Formula & Space group & Case & Method & Remark & Result & experiment \\
\hline
spinel Ni$_{2}$FeS$_{4}$ & - & - & r2SCAN & - & mean density of states in a window of roughly ±0.4 eV centred on E$_{F}$ 0.515 states/eV per atom & - \\
In$_{2}$BiSbTe$_{6}$ & Cm, monoclinic & lead incorporated on the indium sublattice (site 2 of 2), 1 in 6 & PBE+D3(BJ) & - & a 7.468 Å; unit-cell parameter b 4.313 Å; c 19.70 Å; average distance from the dopant site to its 6 nearest neighbors 3.149 Å; relative change in volume per atom 0.334 % & - \\
rutile TiO$_{2}$ & - & (100) facet, 6.9 Å film & PW91 & - & ionization energy 7.9 eV & TiO2 (P42/mnm): ionisation energy = 8.2 eV ((110) face) \\
YbSi & Cmcm, orthorhombic & (001) facet, 11.5 Å film & PBEsol & - & WF 3.5 eV & - \\
PbMnI4 & R-3m & Cl substituting for I (next to 3 Mn), 1 in 16 & PBE+D3(BJ) & - & M$_{tot}$ per cell 20 Bohr magnetons; maximum local spin moment 4.459 Bohr magnetons & - \\
ordered Sn$_{0.75}$Ge$_{0.25}$O$_{2}$ & Immm, orthorhombic & neutral interstitial hydrogen atom, 24-atom cell, from the pure elements & PBE & - & defect formation energy 0.5 eV & - \\
Mo$_{5}$Nb & P2/m, monoclinic & (100) facet, 5.5 Å film & PBE & - & surface energy γ 3.1 J/m² & - \\
ordered Zr$_{0.5}$Ti$_{0.5}$Si$_{2}$ & P2$_{1}$/m, monoclinic & (010) facet, 7.3 Å film & r2SCAN+rVV10 & - & mean density of states in a window of roughly ±0.2 eV centred on E$_{F}$ 0.420 states/eV per atom & - \\
MoWTa$_{2}$Se$_{8}$ & Pmm2, orthorhombic & neutral vacant selenium site (next to 2 Ta and 1 W), 24-atom cell & vdW-DF-C09 & - & mean density of states in a window of roughly ±0.4 eV centred on E$_{F}$ 0.399 states/eV per atom & - \\
Re2AlB2 & Cmmm & (110) surface, 8.8 Å film & r2SCAN & - & surface energy γ 3.0 J/m² & - \\
Al$_{2}$GaInScN$_{5}$ & Cm, monoclinic & - & LDA & doubtful: it includes the strain energy of another functional's geometry & ΔE$_{mix}$ vs. Imm2 In$_{2}$GaAl$_{2}$N$_{5}$ and Imm2 Sc$_{2}$GaAl$_{2}$N$_{5}$ -4.887 meV atom⁻¹ & - \\
t-ZrO$_{2}$ & - & (100) facet, 7.2 Å film & optB88-vdW & - & theoretical bandgap 3.4 eV & bulk ZrO2 (tetragonal, P42/nmc): band gap = 5.8 eV \\
MgS$_{2}$ & R$\bar{3}$m, rhombohedral & (11$\bar{2}$0) facet, 4.0 Å film & r2SCAN & - & mean NN distance 2.203 Å; separation of the film's two opposite outermost atomic planes 2.336 Å; minimum interatomic distance 2.103 Å & - \\
TaScO$_{4}$ & I4$_{1}$md, tetragonal & - & MACE-MPA-0 (machine-learned potential) & - & mean atomic volume 12 Å^3/atom & - \\
AlCo$_{2}$Ir & Immm, orthorhombic & (010) facet, 8.2 Å film & PW91 & - & magnetization M 0.8 μB/atom & - \\
Pd & Fm-3m & (111) surface, 11.2 Å film & PBEsol & - & WF 5.3 eV & work function = 5.68 eV (single crystal, (111) face, photoelectron threshold yield in ultrahigh vacuum) \\